Simulation summary

Formula  Space group  System  Method  Remark  Result  measured
FeGe2  I4/mcm  +1.5% uniaxial strain along [001], other dimensions held  WC  -  N(E) within ~0.2 eV of EF 0.499 states/eV per atom; spin polarisation near the Fermi level -13.14 %; maximum local spin moment 1.318 μB  unstrained FeGe2 (I4/mcm): ordered moment = 1 μB (for Fe, 4.2 K, approximate)
cubic CsKUBr₆  F-43m, No. 216  +1.5% (111) biaxial strain, out-of-plane dimension fixed  r²SCAN  doubtful: the cells may be in different spin or electronic states, so their differences needn't come from the stated change  N(E) within ~0.2 eV of EF 0.564 states/eV per atom; maximum local spin moment 1.970 μB; E(ε) − E(0) -41.88 meV/atom; mean in-plane stress (negative in compression) 0.227 GPa  -
trigonal HgSe  P3₂21, No. 154  +1.6% uniaxial strain parallel to [1-100]  r²SCAN  -  cell volume per atom 28.1 Å3/atom  unstrained HgSe (F-43m): volume = 28.15 Å³/atom (diffraction)
tetragonal Ta₂Ru₄CoNi  P4/mmm, No. 123  -2% uniaxial strain parallel to [001]  r²SCAN  -  cell volume per atom 13.7 Å3/atom  -
CuIn2Bi  R3m  +1.2% biaxial strain in the (0001) plane  GGA-PBEsol  -  cell volume per atom 24.3 Å3/atom  -
MgTaRh2  P4/mmm  -  GGA-PBEsol  -  formation energy from the elements -0.53 eV/atom  -
trigonal GaBiSe₂Te  P3m1, No. 156  -  rev-vdW-DF2  -  formation energy from the elements -0.30 eV/atom  -
In3GaN3Sb  Amm2  -  GGA-PBEsol  -  Debye temperature from elastic wave velocities 270.3 K  -
Ti4AuAsO2  P-6m2  -  GGA-PBEsol  -  formation energy from the elements -1.59 eV/atom  -
CsKGe2Sb2  P3m1  -  r²SCAN  -  E_onset (α = 10 μm⁻¹) 1.619 eV; reflectivity at 589 nm 36.38 %; index of refraction at 589 nm 3.726; imaginary refractive index (589 nm) 1.045; index of refraction at 193 nm 0.900; imaginary refractive index (193 nm) 1.759  -
tetragonal Np  P4/nmm, No. 129  +1.2% (001) biaxial strain  SevenNet-l3i5 (machine-learned potential)  without LO-TO splitting  ω_max(Γ) 131 1/cm  -
Mg5Sc3  Cmmm  -  GGA-PBEsol  -  Debye temperature from elastic wave velocities 397.9 K  -
tetragonal In₂GaTe₂S  P4mm, No. 99  -  LAK  doubtful: it includes the strain energy of another functional's geometry  formation energy from the elements -0.17 eV/atom  -
rhombohedral Ga₆O  R-3m, No. 166  -  GGA-PBEsol  without LO-TO splitting  ω_max(Γ) 572 1/cm  -
trigonal Mg₂Be₄Se₃Te₃  P3m1, No. 156  -  LDA  -  reciprocal of the direction-averaged inverse hole effective mass 0.440 m_0  -
rhombohedral ZnSc₂Se₄  R3m, No. 160  cell parameters taken from ZnIn₂Se₄  optB88-vdW  -  calculated bandgap 0.30 eV  unstrained ZnSc2Se4 (Fd-3m): band gap = 1.35 eV (powder, diffuse reflectance)
Ni6Al5Si  Cmmm  -  WC  -  calculated bandgap 0.00 eV  -
orthorhombic In₄B₃P₇  Imm2, No. 44  12 GPa  PET-OMat-S (machine-learned potential)  -  cell volume per atom 17.0 Å3/atom  -
orthorhombic BaSr₂S₃  Immm, No. 71  -  HSE06+BSE  -  refractive index at λ = 589 nm from the Bethe–Salpeter equation 2.353  -
rhombohedral Ga₂Al₂BAs₅  R3m, No. 160  -  GGA-PBEsol  doubtful: the gap is so narrow that the bands may be crossed or inverted  calculated bandgap 0.13 eV  -
tetragonal CaFeNiSi₂  I-4m2, No. 119  -  MACE-MPA-0 (machine-learned potential)  without LO-TO splitting  ω_max(Γ) 330 1/cm  -
hexagonal Co₃N  -  -1.6% (10-10) biaxial strain  HSEsol  -  calculated bandgap 0.00 eV  -
CaSeO3  P21/c  -0.75% biaxial strain in the (010) plane  r²SCAN  -  distance from oxygen to the furthest atom in its first coordination sphere 1.725 Å; ε⊥ (normal to the (010) plane) 0.340 %  -
NaLi2Rh3S6  R-3  +1.6% uniaxial strain along [0001], other dimensions held  vdW-DF-cx  -  reciprocal of the direction-averaged inverse hole effective mass 1.338 m_0  -
BaMg2Au2  I4/mmm  +0.75% uniaxial strain along [001]  GGA-PBEsol  -  cell volume per atom 24.5 Å3/atom  -
zinc blende GaSb  F-43m, No. 216  -  r²SCAN  -  cell volume per atom 28.8 Å3/atom  -
chalcopyrite CuAlS₂  -  -1% (110) biaxial strain  r²SCAN  -  a 5.289 Å; lattice parameter c 10.36 Å; density ρ 3.545 g/cm³; mean NN distance 2.261 Å; shortest center-to-vertex distance in the Cu coordination polyhedron 2.294 Å; distance from copper to the furthest atom in its first coordination sphere 2.299 Å  unstrained CuAlS2 (chalcopyrite, I-42d): a = 5.31 Å (X-ray diffraction), density = 3.47 g/cm³
monoclinic Zr₂S₂SeTe  P2₁/m, No. 11  -  AM05  doubtful: it includes the strain energy of another functional's geometry  formation energy from the elements -1.41 eV/atom  -
cubic Ba₂HgMoO₆  Fm-3m, No. 225  -  sX-LDA  -  reflectivity at 589 nm 15.92 %; index of refraction at 589 nm 2.328; imaginary refractive index (589 nm) 0.000; index of refraction at 193 nm 0.907; imaginary refractive index (193 nm) 1.192  -
trigonal Ge₃Si₂C  P3m1, No. 156  +1.5% uniaxial strain parallel to [0001]  GGA-PBEsol  -  calculated bandgap 0.00 eV  -
monoclinic C₄H₇I₂NSe₂  Cc, No. 9  -  DD-r²SCANH+SOC  -  calculated bandgap 3.66 eV  -
monoclinic Cs₄RuO₄  C2/m, No. 12  -  rSCAN  -  net magnetic moment μ 0.22 Bohr magnetons per atom  -